Calculated properties

rhombohedral MoAsF in #160 was studied in PBE+D3(BJ), where its bulk modulus equals 56 GPa.
Within vdW-DF-cx, a sheet of Ge2TeSe (remark: doubtful: it includes the strain energy of another functional's geometry) is found to have a ΔH_f of 0.00 eV atom⁻¹.
monoclinic Sn4S5Te2Se in #8 was studied in SevenNet-l3i5 (machine-learned potential), where its bulk modulus equals 28 GPa.
tetragonal Mg4OF6 in #137 was studied in DFT (PBEsol), where its theoretical energy band gap equals 5.30 eV.
Within PET-OMat-S (machine-learned potential), In4AlGa3P4As4 in P1 is found to have an average volume per atom of 25.0 Å³/atom.
Within DFT (PBEsol), a (100)-oriented orthorhombic SrCu2O3 surface in #59 (5.9 Å thick film) is found to have a mean nearest-neighbour distance of 2.003 Å, a height difference between the highest and lowest nuclei in the film of 4.061 Å and a minimum atomic pair distance r_min of 1.863 Å.
An ultrathin sheet of SnGeBi2Sb2Te8 was studied in hybrid DFT (HSE06) (remark: doubtful), where its ionisation energy equals 5.12 eV.
monoclinic Mg3Zn2O5 in #12 was studied in DFT (PBEsol), where its minimum optical phonon frequency ω_min at the Γ point (imaginary modes negative) equals 125.3 cm-1.
Within DFT (PBEsol), FePtNi2 in Pmmm is found to have a cell parameter a of 2.600 Å, a unit-cell parameter b of 3.517 Å, a cell length c of 5.219 Å, a mass density of 12.82 g/cc, a mean nearest-neighbour distance of 2.496 Å and a minimum atomic pair distance r_min of 2.445 Å.
Within DFT (PBEsol), P substituting for S in MgCo2S4 in Fd-3m (1 in 16) is found to have a ΔE_sub of 1.22 eV.
An ultrathin sheet of monoclinic Hf2SSe3 in #6 (1 monolayer) was studied in DFT-LDA, where its theoretical direct gap E_g,dir equals 0.626 eV. When bulk Hf2SSe3 (alloy, P-3m1) is measured, the band gap is 1.35 eV (300 K, optical absorption edge).
An ultrathin sheet of hexagonal BN (boron nitride) in #187 (1 monolayer) was studied in hybrid DFT (HSE06), where its ionisation energy equals 6.59 eV.
Within GLLB-SC, Ga6TeSe5 in Cm is found to have a hole effective mass (harmonic mean over directions) of 0.324 m₀.
Within DFT (PBEsol), Ti2GeSi3 in C2 is found to have a mean density of states in a window of roughly ±0.2 eV centred on E_F of 0.372 states/eV per atom.
Within WC, a (11-20)-oriented trigonal InGaAlP3 surface in #156 (6.0 Å thick film) is found to have an electron affinity of 4.89 eV.
PbS2 in I4/mcm was studied in DFT (PBEsol), where its cell parameter a equals 6.070 Å and its cell length c equals 7.460 Å.
tetragonal Si3GeO8 in #115 was studied in MACE-MPA-0 (machine-learned potential) (remark: doubtful: the cell and its end members may not have kept one structure), where its ΔE_mix vs. Fd-3m SiO2 and Fd-3m GeO2 equals 5.189 meV/atom.
Within DFT (r2SCAN), Bi at the Si position in cubic SiGe3C4 in #215 (1 in every 4 substituted) (remark: doubtful: the moment doesn't fit the electron count, so bands are partly filled on this k-mesh) is found to have a total magnetization of the cell of 0.777 Bohr magnetons and a maximum atom-resolved spin moment of 0.103 Bohr magnetons.
The (010) surface of ZrNbZn2 in Amm2 (9.5 Å film) was studied in optB88-vdW, where its mean density of states in a window of roughly ±0.2 eV centred on E_F equals 1.051 states/eV per atom.
orthorhombic RbO in #71 was studied in HSE06@PBE, where its theoretical energy band gap equals 3.57 eV.
Within hybrid DFT (HSE06), a (11-20)-oriented hexagonal-diamond germanium surface (H-terminated 6.1 Å slab) is found to have a theoretical energy band gap of 2.60 eV.
Within MACE-MPA-0+D3(BJ) (machine-learned potential), As substituting for Se (next to 3 Mo) in MoWS2Se2 in P3m1 (1 in 8) is found to have a ΔE_sub of 1.32 eV.
Within rSCAN, monoclinic IrSe2 (iridium diselenide) in #12 (remark: doubtful: it includes the strain energy of another functional's geometry) is found to have a ΔH_f of -0.39 eV atom⁻¹.
cubic Tl3Ag in #225 was studied in DFT (PBEsol), where its highest zone-center phonon frequency of the computed cell equals 74.56 cm-1.
Within HSEsol, a sheet of GaAlTe2 (under -0.8% of biaxial strain in its plane) (remark: doubtful) is found to have an electron affinity of 3.44 eV.
Within hybrid DFT (HSE06), Nb at the Ta position in tetragonal K3TaO8 in #121 (1 in every 4 substituted) is found to have a theoretical largest E_g near the Fermi energy of 4.846 eV and a theoretical E_gap (HOMO-LUMO) of 4.846 eV.
Within DFT (PBE), an ultrathin sheet of CdCl2-type cobalt(II) chloride (4L) is found to have an ionisation energy of 6.15 eV.
A neutral native W interstitial in trigonal TaWS3Te in #156 (24-atom cell, μ_i = μ_i(pure element)) was studied in DFT (PBE) (remark: doubtful: it includes the strain energy of another functional's geometry), where its formation energy equals 1.06 eV.
Within DFT (PBEsol), the (001) surface of IrPt4 in I4/m (3.9 Å film) (remark: doubtful: it includes the strain energy of another functional's geometry) is found to have a γ_surf of 2.41 J/m2.
Within DFT (PBEsol), a slab model of the (10-10) surface of In2BiTe3 (~8 Å thick ({211} of the parent cubic lattice), outermost In replaced by Sc) (remark: doubtful) is found to have a mean density of states in a window of roughly ±0.2 eV centred on E_F of 0.355 states/eV per atom.
Ge at the Al position in tetragonal TlAlF4 (thallium tetrafluoroaluminate) in #140 (1 in every 4 substituted) was studied in DFT (PBE), where its total magnetization of the cell equals 1 Bohr magnetons and its maximum atom-resolved spin moment equals 0.392 Bohr magnetons.
3R-MoSe2 in R3m was studied in optB88-vdW (remark: doubtful), where its electron effective mass m* equals 0.66 m₀. When MoSe2 (P63/mmc) is measured, the electron mass is 0.8 m_e (monolayer).